Calculated properties

| crystal | space group | case | method | remark | result | experiment |
|---|---|---|---|---|---|---|
| HgN3 | P21/c | at 1.5 GPa | HSE06+D3 | - | a 3.569 Å; b 12.43 Å; unit-cell edge length c 6.199 Å; density ρ 6.258 g/cm^3; average nearest-neighbor distance ⟨d_NN⟩ 1.416 Å; smallest first-neighbour distance of mercury 2.173 Å | HgN3 (P21/c): a = 3.579 Å (diffraction, on the paper's own axes) |
| monoclinic Li2Al2SiS6 | Cc, #9 | - | r²SCAN+SOC | doubtful | directionally averaged hole effective mass (harmonic mean) 0.979 mₑ | - |
| cubic Ba4Pd | Pm-3m, #221 | at the lattice parameters of Ba4Ni | MS-B86bl | - | calculated bandgap energy 0.00 eV | - |
| monoclinic C14H8N2 | P21, #4 | under 3 GPa pressure | SCC-DFTB+LJ (tight binding) | doubtful: this method may have relaxed the cell to another structure than the given one | calculated E_g^dir 3.006 eV | - |
| HfWO4 | P4/nmm | +2% biaxial strain in the (001) plane | r²SCAN | - | cell volume per atom 10.6 Å³/atom | - |
| monoclinic InB3N4 | Cm, #8 | - | GFN1-xTB (tight binding) | doubtful: it relaxed to a cell whose proportions differ from the given one's by over 8% | lowest zone-center optical phonon frequency (negative if imaginary) 59.89 cm^-1 | - |
| monoclinic Mo2WVSe5Te3 | Pm, #6 | under 3 GPa pressure | r²SCAN+D3(BJ) | - | distance from vanadium to the furthest atom in its first coordination sphere 2.657 Å; volumetric strain -5.927 % | - |
| trigonal Lu2AsTe | P3m1, #156 | - | HISS+SOC | - | near-Fermi-level density of states (DOS, window half-width ≈ 0.4 eV) 0.331 states/eV per atom | - |
| anti-CdI2-type dititanium oxide | P-3m1, #164 | +6.75% shear deformation between [0001] and [1-100] | r²SCAN | - | average nearest-neighbor distance ⟨d_NN⟩ 2.122 Å; smallest first-neighbour distance of titanium 2.122 Å; distance from titanium to the furthest atom in its first coordination sphere 2.184 Å | - |
| SiGe3N4O2 | P1 | +3% biaxial strain in the (001) plane | G0W0+BSE | - | n(589 nm) with excitonic effects 1.915 | - |
| Ni3O | P6322 | on the lattice of Ni3N | GGA-PBEsol | - | second-order elastic constant C44 50.89 GPa; maximum atom-resolved spin moment 0.207 μB | - |
| tetragonal Ta4FeP | P4/mcc, #124 | -2.4% biaxial strain parallel to (001) | r²SCAN | - | reflectivity at 589 nm 53.98 %; refractive index at 589 nm 4.046; extinction coefficient at 589 nm 3.115; refractive index at 193 nm 1.900; extinction coefficient at 193 nm 2.374 | - |
| C15 uranium dialuminide | - | uniaxially strained by +0.8% along [001] | WC | - | magnetic moment per atom 0.76 Bohr magnetons per atom | - |
| cubic MnCo7 | Fm-3m, #225 | +0.5% biaxial strain parallel to (110) | r²SCAN | - | magnetic moment per atom 1.93 Bohr magnetons per atom | - |
| trigonal MgCd5S2Te4 | P3m1, #156 | - | PET-OMat-S (machine-learned potential) | without LO-TO splitting | highest optical phonon frequency at Γ 345 cm^-1 | - |
| Nb12O29 | C2/m | +0.8% biaxial strain in the (100) plane | DFT-LDA | - | calculated bandgap energy 0.00 eV | - |